InGaZnO4 (R3m), +1.5% shear strain between [11-20] and [1-100] by DFT-PBEsol → conduction-band effective mass 0.19 m_e; vs observed: unstrained InGaZnO4 (R-3m): electron mass = 0.2 m_e (Seebeck coefficient against carrier density)
cubic potassium metaniobate, at 12 GPa by MVS → conduction-band effective mass 0.41 m_e
RbNaPo (P4/nmm) by DFT-PBEsol → conduction-band effective mass 0.15 m_e
orthorhombic tridymite (SiO2) (C2221), +2% uniaxial strain along [100] by MS-B86bl → conduction-band effective mass 0.57 m_e; vs observed: SiO2 (amorphous): electron mass = 0.5 m_e (film, tunnelling effective mass, thermally grown thin oxide, Fowler-Nordheim tunnelling)
ZnMoO4 (Cmcm) by WC (remark: doubtful) → conduction-band effective mass 3.42 m_e
cubic LaBa2SbO6 (Fm-3m) by PBEsol+SOC → conduction-band effective mass 0.45 m_e
tetragonal ordered Si0.5Sn0.5 (I-4) by MS2 → conduction-band effective mass 0.26 m_e
monoclinic GaSc4YN6 (P2/m), +4.5% uniaxial strain along [100] by DFT-r2SCAN → conduction-band effective mass 0.29 m_e
C10H12N2Te4 (P-1) by r²SCAN+D3(BJ) (remark: doubtful) → conduction-band effective mass 2.31 m_e
BaSrCl4 (P4/mmm) by DFT-r2SCAN (remark: doubtful) → conduction-band effective mass 0.75 m_e
Cs2WO3 (P-62c) by DFT-PBEsol → conduction-band effective mass 1.97 m_e
rhombohedral BiScS3 (R3c), +2% biaxial strain in the (0001) plane by DFT-PBEsol (remark: doubtful) → conduction-band effective mass 0.71 m_e